Calculated properties

According to GGA-PBEsol, SnSi3O8 (Immm) has a calculated smallest direct gap of 3.522 eV.

At the SevenNet-0 (machine-learned potential) level, PbTi2SnO6 (P4/mmm) shows an E_f of -2.28 eV/atom.

At the PET-OMat-S (machine-learned potential) level, ZrZn3 (Pm-3m) shows a lowest zone-center optical phonon frequency (negative if imaginary) of 96.75 cm⁻¹.

At the DFT-LDA level, indium(II) sulfide (R3m) (in the InSe lattice) (remark: without LO-TO splitting) shows a highest-frequency Γ mode without LO–TO splitting of 267 cm⁻¹. In the lab, unstrained InS (Pnnm) shows a highest zone-centre phonon of 317.6 cm⁻¹ (single crystal, 300 K, Raman scattering).

According to PBE+D3(BJ), AuInSTe (R3m) has a volume per atom of 27.9 Å^3/atom.

According to rVV10, SnGeSbGaS5 (P3m1) (remark: doubtful) has a calculated band gap of 0.24 eV.

According to PET-OMAD-S (machine-learned potential), ruthenium monosilicide (Pnma) has a relative total energy (P213 phase taken as zero) of 58.38 meV/atom.

At the GGA-PBEsol level, YAlN2 (P3m1) shows an elastic constant C33 of 206.2 GPa, an elastic constant C44 of 35.07 GPa, a Poisson's ratio νH in the Hill approximation of 0.360, a longitudinal sound speed in the polycrystalline material of 6.780 km s⁻¹, a polycrystalline transverse sound velocity of 3.168 km s⁻¹ and a θD^el of 439.7 K.

At the Stillinger-Weber (force field) level, sphalerite-type cadmium(II) telluride (ε_biax = +1% in the (110) plane) shows a volume per atom of 34.9 Å^3/atom. Experiment gives unstrained CdTe (F-43m) a volume of 34.01 Å³/atom (diffraction).

At the GGA-PBE level, Ti3VO8 (P-4m2) (at 5 GPa) shows a volume per atom of 11.1 Å^3/atom.

At the GGA-PBEsol level, Co3Ni4Sn4 (P3m1) shows a magnetization M of 0.03 μB/atom.

At the HSE06@PBE level, ordered InP0.5As0.5 (Ama2) shows a calculated band gap of 0.77 eV.

At the rSCAN level, IrSi2 (Fm-3m) (+1.2% uniaxial strain along [001]) shows a density of states within about 0.2 eV of the Fermi energy of 0.325 states/eV per atom and an average electron speed at the Fermi level of 8.523 10⁵ m/s.

According to GGA-PBE, PtCu2Al (R-3m) has a volume per atom of 13.4 Å^3/atom.

At the CHGNet 0.3.0+D3(BJ) (machine-learned potential) level, Sr2ZnMoO6 (Fm-3m) (-1% [001] uniaxial strain) shows a total energy per atom referenced to zero strain of 0.481 meV/atom and a stress along the uniaxial loading direction (positive for tension) of -1.263 GPa.

According to DFT-LDA, AgAl (R-3m) (input structure in space group R-3m) has a calculated band gap of 0.00 eV.